DFT results

compound	symmetry	measured	functional	remark	result
tetragonal V5Si3	No. 140	a = 9.431, c = 4.756 Å (tetragonal)	optB88-vdW	-	a 9.399 Å; c 4.729 Å
orthorhombic GdSi	No. 62	a = 7.973, b = 3.858, c = 5.753 Å (diffraction, on the paper's own axes)	r²SCANh	-	a 7.944 Å; unit-cell parameter b 3.883 Å; c 5.788 Å
orthorhombic Ba4Ru3O10	No. 64	a = 5.767, b = 13.245, c = 13.064 Å (10 K, neutron powder diffraction, on the paper's own axes)	rVV10	-	a 5.830 Å; unit-cell parameter b 13.383 Å; c 13.226 Å
USi3	Pm-3m	a = 4.03 Å (diffraction)	r²SCAN+D3	-	a 4.000 Å
cubic perovskite RbCoF3	-	a = 4.141 Å (cubic perovskite, 298 K)	r²SCAN+D3	-	a 4.097 Å
α-Ta5Si3	No. 140	a = 9.88 Å (T1, tetragonal)	r²SCAN0	-	a 6.496 Å; c 11.842 Å
orthorhombic LiCuVO4	-	a = 5.652, b = 5.81, c = 8.75 Å (diffraction, on the paper's own axes)	PBE+U	-	a 5.665 Å; unit-cell parameter b 5.761 Å; c 9.228 Å
AlB2-type ErSi2	-	a = 3.78 Å (hexagonal)	HSE06 hybrid DFT	-	a 4.051 Å; c 3.897 Å
tetragonal CaC2	No. 139	a = 3.89, c = 6.38 Å (I, tetragonal)	revTPSS	-	a 3.862 Å; c 6.400 Å
alpha-MoO3	-	a = 13.86, b = 3.697, c = 3.962 Å (diffraction, on the paper's own axes)	HSE06 hybrid DFT	it relaxed far from the starting structure	a 16.368 Å; unit-cell parameter b 3.652 Å; c 3.908 Å
α′-NaV2O5	-	a = 3.611 Å (X-ray diffraction, on the paper's own axes)	PBE0	-	a 3.580 Å; unit-cell parameter b 11.213 Å; c 4.993 Å
Sc2Al	P63/mmc	a = 4.888, c = 6.166 Å (Ni2In type, powder, X-ray diffraction)	optB86b-vdW	-	a 4.867 Å; c 6.111 Å
CsPbI2Br	Pnma	-	SCAN	-	a 8.980 Å; unit-cell parameter b 11.668 Å; c 8.671 Å
D022 VAl3	-	a = 3.78, c = 8.321 Å (diffraction)	rVV10	-	a 3.763 Å; c 8.310 Å
monoclinic FePS3	No. 12	a = 5.947, b = 10.3, c = 6.722 Å (monoclinic C2/m layered, diffraction, on the paper's own axes)	revTPSS	it relaxed far from the starting structure	a 5.956 Å; unit-cell parameter b 10.056 Å; c 8.379 Å; unit-cell angle β 103.34 °
delta′-LiAl3	-	a = 4.01 Å (δ' (L1_2), precipitate in Al-Li alloys)	HSEsol	-	a 4.000 Å